Simulation summary

ReMoO6 (No. 123), +2.4% biaxial strain in the (001) plane, other dimensions held by PBEsol (remark: doubtful) -> energy relative to the unstrained cell 29.05 meV/atom
beta-tridymite SiO2 (No. 194), +2.4% uniaxial strain along [11-20] by PET-OMAD-S (machine-learned potential) -> volume 17.3 Å³/atom [expt.: unstrained SiO2 (P63/mmc): volume = 15.23 Å³/atom (diffraction)]
CdZnS2 (No. 156) by TPSS (remark: doubtful: it includes the strain energy of another functional's geometry) -> energy relative to the R3m structure -0.88 meV/atom
HfS3, two-dimensional crystal by PBEsol -> electron affinity 4.91 eV
Ga3PAsSb (No. 44) by PBEsol -> bulk modulus 67 GPa
L11 NiCu (No. 166) by PBE -> mean Fermi velocity 3.536 10⁵ m/s
Ga6SbAs5 (No. 156), +1.5% biaxial strain in the (11-20) plane by PBEsol -> energy relative to the unstrained cell 4.236 meV/atom, mean in-plane stress, positive in tension 1.962 GPa
CdGeSi2O7 (No. 5) by PBE (remark: doubtful) -> hole mass (harmonic mean over directions) 2.551 m_e
Ge3Si3N8 (Pm), -0.5% uniaxial strain along [001] by HSE06@PBE -> theoretical band gap 4.66 eV
PdPt2Ni2 (No. 44), on the lattice of CoPt2Ni2 by PBE -> magnetic moment 0.47 μB/atom
Ti2CN (No. 59) by PBE -> density of states within about 0.2 eV of the Fermi level 0.291 states/eV per atom
RhTe (No. 194) by PBEsol -> density 9.828 g/cm³, mean distance to the nearest neighbour 2.704 Å, lattice constant a 4.006 Å, lattice constant c 5.606 Å, mean distance from the Te site to its 6 nearest neighbours 2.704 Å [expt.: a = 3.99 Å (NiAs type)]
Hf3Al3C5 (No. 194) by PBE -> volume 12.0 Å³/atom
KYS2 (R-3m) by HSE06@PBE -> theoretical smallest direct gap 4.207 eV
tetragonal ZrO2 by HSE06@PBE -> theoretical band gap 6.11 eV [expt.: band gap = 5.8 eV (tetragonal)]
Zr2N2ClBr, two-dimensional crystal by PBE (remark: doubtful) -> ionization potential 6.67 eV